DFT results

When monoclinic ThCs2Te3 (No. 12) is calculated with r²SCAN+rVV10, the energy above hull is 0.0 meV/atom, the cohesive energy is 4.04 eV/atom, the density is 5.42 g/cm³ and the formation energy with spin-orbit coupling is -1.464 eV/atom.
We ran r²SCAN+rVV10 on orthorhombic Bi2IrBa (No. 63) and found that its mean interband ε2 from 800 to 2500 nm is 25.
We ran r2SCAN on Ti2V3B6 (Cmmm) and found that its nearest neighbours (B–B) is 1.72 Å, its nearest neighbours (V–B) is 2.26 Å and its nearest neighbours (Ti–B) is 2.28 Å.
We ran r2SCAN on VMnRh4Ga2 (P4/mmm) and found that its nearest neighbours (Rh–Ga) is 2.59 Å, its nearest neighbours (V–Rh) is 2.59 Å and its nearest neighbours (Mn–Rh) is 2.63 Å.
We ran r²SCAN+rVV10 shifted to the HSE06 gap on monoclinic C2N3S3 (No. 14) and found that its refractive index at long wavelengths is 2.36, its electronic permittivity is 5.56, its birefringence at long wavelengths is 0.537, its birefringence at 589 nm is 2.761, its onset of direct absorption at 1 per μm is 1.59 eV and its calculated onset above band gap is 0.03 eV.
We ran r²SCAN+rVV10 on tetragonal potassium hexachlorostannate(IV) (No. 128) and found that its energy above hull is 0.0 meV/atom, its cohesive energy is 3.26 eV/atom, its density is 2.82 g/cm³ and its formation energy with spin-orbit coupling is -1.791 eV/atom. When K2SnCl6 (Fm-3m) is measured, the formation enthalpy is -1518 kJ/mol (single crystal, 298 K). When K2SnCl6 (cubic, Fm-3m) is measured, the density is 2.71 g/cm³.
When rhombohedral Ag3IrY4 (No. 166) is calculated with r2SCAN, the reflectance (450 nm) is 35 %, the reflectance (550 nm) is 40 %, the reflectance (633 nm) is 49 % and the reflectance (650 nm) is 51 %.
When triclinic CuPbK2F8 (No. 2) is calculated with HSE06, the calculated least direct gap is 4.17 eV and the calculated band gap with spin-orbit coupling is 3.91 eV.
When rhombohedral trinickel tetraselenide (Ni3Se4) (No. 166) is calculated with r²SCAN+rVV10, the formation energy is -0.28 eV/atom.
When orthorhombic BiZnMg6 (No. 38) is calculated with r2SCAN, the unscreened plasma energy of free electrons is 5.54 eV, the least unscreened plasma energy over polarisations is 4.90 eV, the lowest plasmon is 11.63 eV, the plasmonic quality −ε1/ε2 at 633 nm is 1.2, the sunlight absorbed by an opaque piece is 19 % and the daylight through a 10 nm film is 15 %.
We ran r2SCAN on SrCd(SeO3)2 (P21/c) and found that its volume is 16.4 Å³/atom. Experimentally, it has a volume of 16.25 Å³/atom (273 K, diffraction).
When tetragonal AgPtHf4 (No. 123) is calculated with r2SCAN, the field gradient Vzz (Ag) is -6.69 ×10²¹ V/m² and the field gradient's asymmetry (Ag) is 0.00.